Simulation summary

At the PBE level, AgLi3Se2 in Cmme (remark: doubtful) shows a hole effective mass (harmonic mean over directions) of 2.274 mₑ.

At the PET-MAD-S 1.6 (machine-learned potential) level, Mg2AgCd in Fm-3m (at p = 2 GPa) shows a volume of 18.5 Å3/atom.

According to PBEsol, ordered Sn0.1Si0.4Ge0.5 in R3m (uniaxial [0001] strain of -1.6%) has a ⟨ε⊥⟩ of 0.331 %.

According to PBEsol, Ti3NbSi4 in Pmmm has a density of states N(E) averaged over approximately EF ± 0.2 eV of 0.580 states/eV per atom.

At the PET-MAD-S 1.6 (machine-learned potential) level, YLuSi2O7 in C2 (uniaxial [001] strain of +1.6%) shows a volume of 12.8 Å3/atom.

At the CHGNet 0.3.0+D3(BJ) (machine-learned potential) level, CdTe (under biaxial strain of +1% in the (111) plane) shows a volume of 34.6 Å3/atom. As measured, unstrained CdTe (F-43m) has a volume of 34.01 Å³/atom (diffraction).

According to SevenNet-l3i5 (machine-learned potential), LaAu in Cmcm (remark: without LO-TO splitting) has a highest Γ-point phonon frequency of 101 cm⁻¹.

According to PBEsol, ReMn5Pt2 in Amm2 (uniaxial [001] strain of -1.6%) has a density of states N(E) averaged over approximately EF ± 0.2 eV of 0.551 states/eV per atom, an energy relative to the unstrained structure of 4.269 meV/atom and a σ_uniaxial (tensile > 0) of -6.841 GPa.

At the PET-OMat-S (machine-learned potential) level, Ca2AsBr in P-6m2 shows a polycrystalline shear modulus in the Voigt-Reuss-Hill approximation of 8.20 GPa, an aggregate Young's modulus Y (VRH) of 22.61 GPa and a νH of 0.378.

At the mBJ level, BC2N in P222_1 shows a theoretical minimum direct band gap of 3.284 eV.

At the r2SCAN level, ordered Si0.5Ge0.5 in Cm (remark: doubtful: the gap is so narrow that the bands may be crossed or inverted) shows a theoretical VBM–CBM gap of 0.11 eV. Experiment gives Si0.5Ge0.5 (alloy, amorphous) an optical gap of 1.43 eV (film, hydrogenated a-Si,Ge:H, about 50 at.% Ge, magnetron sputtered, Tauc plot).

According to SevenNet-l3i5 (machine-learned potential), CaSc2ZrO6 in R32 has a volume of 12.6 Å3/atom.

At the PBE level, 8H-SiC (uniaxial [11-20] strain of +0.75%) shows a volume of 10.6 Å3/atom. In experiments on unstrained SiC (8-layer polytype, P63mc), the volume is 10.34 Å³/atom (diffraction).

At the PET-OMat-S (machine-learned potential) level, ferroelectric orthorhombic HfO2 (uniaxial [100] strain of +1.6%) (remark: without LO-TO splitting) shows a highest Γ-point phonon frequency of 719 cm⁻¹. When unstrained HfO2 (P21/c) is measured, the highest zone-centre phonon is 773 cm⁻¹ (Raman scattering).

At the rev-vdW-DF2 level, Sn2OH2 in C2/m (under biaxial strain of -0.75% in the (010) plane) shows a volume of 16.7 Å3/atom.

At the PBEsol level, NiSi2 in Fm-3m (uniaxial [001] strain of +3%) (remark: without LO-TO splitting) shows a highest Γ-point phonon frequency of 340 cm⁻¹.

According to SevenNet-l3i5+D3(BJ) (machine-learned potential), InBNP in R3m has a formation enthalpy of -0.25 eV per atom.

According to PBEsol, Sr2ZrHfO6 in Amm2 (at p = 6 GPa) has an electron effective mass m* of 0.53 mₑ.

According to r2SCAN, TiTaVSi6 in P2 has a formation enthalpy of -0.47 eV per atom.

According to GFN1-xTB (tight binding), SnSi4C5 in R3m (+1.5% biaxial strain in the (0001) plane) has an electron effective mass m* of 0.65 mₑ.

According to PBEsol0, Na6PBi in P-6m2 (+2.25% (0001) biaxial strain, out-of-plane dimension fixed) has a theoretical minimum direct band gap of 0.923 eV.

At the MEAM (force field) level, beta-Co shows a compression modulus of 195 GPa. In experiments on Co (Fm-3m), the bulk modulus is 182 GPa (300 K).

According to HSE06@PBE, KH in Fm-3m has a theoretical minimum direct band gap of 4.501 eV.

At the vdW-DF-cx level, B1 CdO (remark: doubtful) shows a density of states N(E) averaged over approximately EF ± 0.2 eV of 0.042 states/eV per atom.

According to PET-OMat-S (machine-learned potential), Zr2InS3 in P-3m1 has a volume of 22.3 Å3/atom.

At the PBE level, Sn2Si3CGe4 in R3m (remark: doubtful) shows a density of states N(E) averaged over approximately EF ± 0.2 eV of 0.153 states/eV per atom.

At the rev-vdW-DF2 level, CdSn2ZnO4 in Imm2 shows a volume of 17.1 Å3/atom.

At the PET-OMAD-S+D3(BJ) (machine-learned potential) level, Al3PAsSb in P3m1 (uniaxial [11-20] strain of -1%) shows an energy relative to the unstrained structure of 0.578 meV/atom and a σ_uniaxial (tensile > 0) of -0.803 GPa.

At the PET-OMat-S (machine-learned potential) level, an ultrathin sheet of CuBr shows a formation enthalpy of -0.36 eV per atom.

At the PBE+U level, Na5FeO4 in Pmmn shows a net magnetization of 0.50 μB/atom.

At the r2SCAN level, L11 NiCu (remark: doubtful: it includes the strain energy of another functional's geometry) shows a formation enthalpy of 0.05 eV per atom.

According to PBE+SOC, an ultrathin sheet of ordered W0.5Mo0.5S2 (remark: doubtful) has an electron work function of 5.61 eV.